* ordered Sn0.5Si0.5 (Cmc2_1, orthorhombic): HSEsol computed E_gap 0.66 eV
* KAlTi2O6 (Amm2, orthorhombic): HSE computed E_gap 4.63 eV
* SnGeSi4 (Imm2), (010) surface, 4.0 Å film, hydrogen-capped: HSE06@PBE computed E_gap 2.29 eV
* YSc2In2N5 (C2/m, monoclinic), (100) facet, 18.7 Å thick layer: HSEsol computed E_gap 0.25 eV
* As2Se3 (C2/m, monoclinic): HSE computed E_gap 0.91 eV; vs lab value: As2Se3 (amorphous): optical gap = 1.8 eV (300 K, optical absorption)
* ScLa2FeO6 (R-3): GGA-PBE (remark: not the ground state) computed E_gap 0.00 eV
* InGaN2 (P3m1): HSE06@PBE computed E_gap 1.37 eV; vs lab value: In0.5Ga0.5N (alloy, wurtzite, P63mc): band gap = 1.75 eV (film, 295 K, optical absorption)
* CdO (P4_2/mnm, tetragonal): PBEsol+D3 computed E_gap 0.00 eV; vs lab value: CdO (Fm-3m): optical gap = 2.5 eV (direct)